Co1 Ni1 Si4 (space group R-3m, #166) by DFT (PBE) -> volume 13.0 Å³/atom
InGa2AlP4 (space group Cm) by GFN1-xTB (tight binding) -> volume 22.9 Å³/atom
Ga1 N1 (space group P6_3/mmc, #194) by rev-vdW-DF2 -> volume 15.8 Å³/atom [experimental value: Ga1 N1 (P63mc): volume 11.52 Å³/atom (diffraction)]
zinc-blende ZnSe (space group F-43m), -1.5% biaxial strain in the (001) plane by Stillinger-Weber (force field) -> volume 22.4 Å³/atom [experimental value: unstrained ZnSe (F-43m): volume 22.76 Å³/atom (diffraction)]
CsCl-type CuPd, +2% biaxial strain in the (001) plane by DFT (r2SCAN) -> volume 13.5 Å³/atom [experimental value: unstrained CuPd (Pm-3m): volume 13.34 Å³/atom (diffraction)]
Ge1 Pb1 (space group F-43m, #216) by DFT (r2SCAN) -> volume 31.7 Å³/atom
Ge3 O8 Sn1 (space group Immm, #71), +1.6% uniaxial strain along [010] by PET-OMat-S+D3(BJ) (machine-learned potential) -> volume 10.4 Å³/atom
Al1 Cu6 Sn1 (space group Pmm2, #25), +3% uniaxial strain along [001] by SevenNet-0 (machine-learned potential) -> volume 13.5 Å³/atom
Cd1 Mg1 Se2 (space group P3m1, #156) by DFT (PBEsol) -> volume 27.2 Å³/atom
breithauptite (NiSb) (space group P63/mmc) by DFT-LDA -> volume 16.3 Å³/atom [experimental value: volume 17.28 Å³/atom (diffraction)]
B1 Co1 Cr2 (space group I-4, #82) by DFT (PBE) -> volume 9.7 Å³/atom
Sn (space group P43212) by DFT (PBEsol) -> volume 29.5 Å³/atom [experimental value: Sn (I41/amd): volume 27.06 Å³/atom (298 K, diffraction)]
Al1 Cd2 Nb1 S6 (space group R3, #146), +0.75% biaxial strain in the (11-20) plane by DFT (PBE) -> volume 21.8 Å³/atom
MgSiN2 (space group P-6m2) by DFT-LDA -> volume 12.7 Å³/atom
WMoN2 (space group Imm2) by DFT (PBE) -> volume 10.2 Å³/atom
Cd1 Si1 Ti2 (space group I4/mmm, #139) by PET-OMAD-S (machine-learned potential) -> volume 15.9 Å³/atom
Ni3In2Sb2 (space group C2/m) by DFT (PBE) -> volume 18.5 Å³/atom
anatase HfO2 by DFT (PBE) -> volume 14.3 Å³/atom [experimental value: HfO2 (P21/c): volume 11.53 Å³/atom (diffraction)]
O6 Pb2 Ta1 Y1 (space group Amm2, #38), +1.5% uniaxial strain along [010] by PW91 -> volume 16.1 Å³/atom
Bi2 Sn1 Zn1 (space group R3m, #160) by DFT (PBEsol) -> volume 33.6 Å³/atom
B1 N1 (space group Fmm2, #42), -1% uniaxial strain along [001] by rev-vdW-DF2 -> volume 8.9 Å³/atom [experimental value: unstrained B1 N1 (F-43m): volume 5.91 Å³/atom (diffraction)]
As1 Cl1 Fe1 (space group Pmn2_1, #31), at 7.5 GPa by DFT (PBEsol) -> volume 14.7 Å³/atom
Cr1 Cu1 S2 (space group R3m, #160), -2% biaxial strain in the (0001) plane by MACE-MPA-0 (machine-learned potential) -> volume 16.2 Å³/atom [experimental value: unstrained Cr1 Cu1 S2 (R3m): volume 16.35 Å³/atom (diffraction)]
Co1 Ge1 Ni3 Si3 (space group Pm, #6) by PET-OMat-S (machine-learned potential) -> volume 12.4 Å³/atom